formula  symmetry  measured  method  volume [Å³/atom]
K6CTe  P-6m2  -  MACE-MPA-0 (machine-learned potential)  41
cubic SrTiO3  -  volume = 11.91 Å³/atom (diffraction)  r²SCAN+rVV10  12
Fe3CoSb8O16  C222  -  PBE+U  16
Ga4N3P  P-6m2  -  PET-OMat-S+D3(BJ) (machine-learned potential)  18